Computed values

[r2SCAN+D3(BJ)] CuO2 (P42/mnm): average DOS within approximately ±0.2 eV of the Fermi level = 0.656 states/eV per atom, total energy with respect to the Cmcm structure = -94.18 meV/atom
[LDA] Co4CuIn (F-43m): average DOS within approximately ±0.2 eV of the Fermi level = 1.669 states/eV per atom, spin polarization around the Fermi energy = -56.69 %, largest atomic spin magnetic moment = 1.053 μB
[LDA] TiMnSb (P4/nmm, #129): average DOS within approximately ±0.2 eV of the Fermi level = 0.553 states/eV per atom
[PBEsol+SOC] MnCoSi (I4mm, #107): average DOS within approximately ±0.2 eV of the Fermi level = 0.632 states/eV per atom, largest atomic spin magnetic moment = 1.834 μB, maximum absolute m_orb over all atomic sites = 0.017 μB [expt.: MnCoSi (Pnma): ordered moment 2.2 μB (powder, for Mn, neutron diffraction)]
[vdW-DF-cx] NiAs-type CrTe: average DOS within approximately ±0.2 eV of the Fermi level = 0.495 states/eV per atom, average band velocity magnitude at E_F = 3.827 10⁵ m/s, spin polarization around the Fermi energy = 45.30 %, largest atomic spin magnetic moment = 3.977 μB [expt.: ordered moment 2.45 μB (NiAs type, for Cr)]
[PBEsol] Nb6CuP2 (P-62m, #189): average DOS within approximately ±0.2 eV of the Fermi level = 0.804 states/eV per atom, modulus of rigidity (Hill average) = 54.69 GPa, Hill Young's modulus E_H = 150.9 GPa, elastic modulus C11 = 271.1 GPa, elastic modulus C12 = 218.7 GPa, elastic modulus C13 = 149.9 GPa
[LAK] Hg2SnS2Te (I4/mmm, #139): average DOS within approximately ±0.2 eV of the Fermi level = 0.238 states/eV per atom
[rSCAN] NiAl2 (C2/m, #12), under biaxial strain of +1.5% in the (100) plane: average DOS within approximately ±0.2 eV of the Fermi level = 0.371 states/eV per atom
[r2SCAN] Mg3La3Pt2Ni (P-62m, #189): average DOS within approximately ±0.2 eV of the Fermi level = 0.750 states/eV per atom
[PBEsol] SnCd2STe2 (P-3m1, #164): average DOS within approximately ±0.2 eV of the Fermi level = 0.168 states/eV per atom
[LAK] CoNiW2P4 (P-3m1, #164), 1.5 GPa: average DOS within approximately ±0.2 eV of the Fermi level = 0.300 states/eV per atom
[r2SCAN] Pt3Mg (I4/mmm, #139): average DOS within approximately ±0.2 eV of the Fermi level = 1.071 states/eV per atom, average band velocity magnitude at E_F = 2.656 10⁵ m/s
[r2SCAN] Pd4Co5 (I4/mmm, #139): average DOS within approximately ±0.2 eV of the Fermi level = 0.747 states/eV per atom, spin polarization around the Fermi energy = -68.07 %, largest atomic spin magnetic moment = 2.064 μB
[BLYP] AgCu4NiSn2 (Pm), +2% biaxial strain in the (010) plane: average DOS within approximately ±0.2 eV of the Fermi level = 0.384 states/eV per atom
[PBEsol] ZrTiSi (P4/nmm, #129): average DOS within approximately ±0.2 eV of the Fermi level = 0.709 states/eV per atom
[N12] Ba2Ru4As3P (Amm2): average DOS within approximately ±0.2 eV of the Fermi level = 0.343 states/eV per atom
[PBEsol] Hf6CN2 (P-31m, #162), under biaxial strain of -0.5% in the (10-10) plane: average DOS within approximately ±0.2 eV of the Fermi level = 0.864 states/eV per atom, energy relative to the unstrained structure = 0.947 meV/atom, mean biaxial stress (tension positive) = -1.987 GPa
[HISS] TaPt2Se3Te3 (Cm, #8): average DOS within approximately ±0.2 eV of the Fermi level = 0.370 states/eV per atom
[r2SCAN+rVV10] NiRu6Al (P4/mmm, #123), using the NiCu6Al cell parameters: average DOS within approximately ±0.2 eV of the Fermi level = 1.027 states/eV per atom
[PBEsol+U] BaCeMn2O6 (P4/mmm): average DOS within approximately ±0.2 eV of the Fermi level = 0.914 states/eV per atom, spin polarization around the Fermi energy = 75.54 %, largest atomic spin magnetic moment = 2.856 μB
[r2SCAN+SOC] Zr2B3 (Cmcm, #63): average DOS within approximately ±0.2 eV of the Fermi level = 0.356 states/eV per atom
[HSE06] Ti2InAl (P4/mmm): average DOS within approximately ±0.2 eV of the Fermi level = 0.542 states/eV per atom, average band velocity magnitude at E_F = 4.312 10⁵ m/s, modulus of rigidity (Hill average) = 72.75 GPa, Hill Young's modulus E_H = 180.2 GPa, elastic modulus C11 = 217.6 GPa, elastic modulus C12 = 65.65 GPa
[LDA] Zr3NbMg2C2 (P3m1): average DOS within approximately ±0.2 eV of the Fermi level = 0.896 states/eV per atom
[MVS] Ba2AgAu4Sb3 (P-4m2, #115): average DOS within approximately ±0.2 eV of the Fermi level = 0.254 states/eV per atom